1. CoCu2 (P-3m1, no. 164): PBEsol crystallographic density D_x 9.294 g/cm³, ⟨d_NN⟩ 2.403 Å, lattice parameter along the a axis 3.974 Å, unit-cell edge length c 4.860 Å, average Cu-site bond length (8 nearest neighbors) 2.430 Å
2. ordered Sr1.5Ca0.5Cu (P4/mmm, no. 123): r2SCAN crystallographic density D_x 3.557 g/cm³, ⟨d_NN⟩ 3.345 Å, lattice parameter along the a axis 3.810 Å, unit-cell edge length c 13.83 Å, average Cu-site bond length (8 nearest neighbors) 3.268 Å
3. WRu (Pmma): r2SCAN crystallographic density D_x 16.07 g/cm³, ⟨d_NN⟩ 2.680 Å, lattice parameter along the a axis 4.401 Å, lattice parameter b 2.828 Å, unit-cell edge length c 4.731 Å, average Ru-site bond length (12 nearest neighbors) 2.755 Å
4. AlInTe3 (R3c, no. 161): r2SCAN crystallographic density D_x 5.864 g/cm³, ⟨d_NN⟩ 2.806 Å, lattice parameter along the a axis 7.257 Å, unit-cell edge length c 19.54 Å, average Te-site bond length (4 nearest neighbors) 2.905 Å
5. AgAlTe2 (P4_2/m, no. 84): HSE06 crystallographic density D_x 4.161 g/cm³, ⟨d_NN⟩ 2.647 Å, lattice parameter along the a axis 6.841 Å, unit-cell edge length c 6.652 Å, average Te-site bond length (3 nearest neighbors) 2.649 Å
6. H6InY (R-3m, no. 166): r2SCAN crystallographic density D_x 4.466 g/cm³, ⟨d_NN⟩ 1.973 Å, lattice parameter along the a axis 4.367 Å, unit-cell edge length c 14.17 Å, average In-site bond length (6 nearest neighbors) 1.908 Å
7. BiLaSSr (R3m, no. 160): HSE06 crystallographic density D_x 5.989 g/cm³, ⟨d_NN⟩ 3.131 Å, lattice parameter along the a axis 4.517 Å, unit-cell edge length c 22.01 Å, average Bi-site bond length (6 nearest neighbors) 3.260 Å
8. CoMn4Ni3 (Im-3m, no. 229): r2SCAN crystallographic density D_x 7.706 g/cm³, ⟨d_NN⟩ 2.515 Å, lattice parameter along the a axis 5.809 Å, average distance between Ni and its 8 nearest neighbours 2.515 Å, average distance between Co and its 8 nearest neighbours 2.515 Å
9. AgO2Rb5Te (P4/mmm, no. 123): r2SCAN crystallographic density D_x 3.756 g/cm³, ⟨d_NN⟩ 2.663 Å, lattice parameter along the a axis 5.657 Å, unit-cell edge length c 9.600 Å, average distance between Rb and its 2 nearest neighbours 2.832 Å
10. ordered Hf0.5Zr0.5Mo2 (F-43m, no. 216): r2SCAN crystallographic density D_x 9.999 g/cm³, ⟨d_NN⟩ 2.831 Å, lattice parameter along the a axis 7.572 Å, average distance between Mo and its 6 nearest neighbours 2.677 Å
11. K4Li4Se3Te (Pm, no. 6): r2SCAN crystallographic density D_x 2.987 g/cm³, ⟨d_NN⟩ 2.869 Å, lattice parameter along the a axis 7.990 Å, lattice parameter b 4.626 Å, unit-cell edge length c 8.254 Å, conventional unit cell angle β 90.98 degrees
12. MgCu2SiO3Se (Cm): r2SCAN crystallographic density D_x 4.425 g/cm³, ⟨d_NN⟩ 1.841 Å, lattice parameter along the a axis 6.689 Å, lattice parameter b 6.621 Å, unit-cell edge length c 5.739 Å, conventional unit cell angle β 115.2 degrees
13. Ag4SrSb2 (R-3m): r2SCAN crystallographic density D_x 7.675 g/cm³, ⟨d_NN⟩ 2.898 Å, lattice parameter along the a axis 4.750 Å, unit-cell edge length c 25.34 Å, average Sb-site bond length (4 nearest neighbors) 2.814 Å; vs experiment: a = 4.74, c = 25.029 Å (trigonal CaCu4P2-type, hexagonal setting, X-ray diffraction)
14. GeTaSi2C3Sn (Cm): r2SCAN crystallographic density D_x 6.325 g/cm³, ⟨d_NN⟩ 1.988 Å, lattice parameter along the a axis 6.186 Å, lattice parameter b 7.028 Å, unit-cell edge length c 5.951 Å, conventional unit cell angle β 109.5 degrees
15. As2F2O6Zr (P-3m1, no. 164): r²SCAN+D3(BJ) crystallographic density D_x 3.826 g/cm³, ⟨d_NN⟩ 1.697 Å, lattice parameter along the a axis 5.688 Å, unit-cell edge length c 5.810 Å, average As-site bond length (4 nearest neighbors) 1.663 Å
16. Ni3Si (Pm-3m), +1% uniaxial strain along [110]: r2SCAN crystallographic density D_x 8.117 g/cm³, ⟨d_NN⟩ 2.448 Å, distance from nickel to the closest atom in its first coordination shell 2.448 Å, longest Ni bond length in the first coordination shell 2.474 Å, avg. transverse strain ε_T -0.279 %; vs experiment: unstrained Ni3Si (Pm-3m): density 7.91 g/cm³ (X-ray)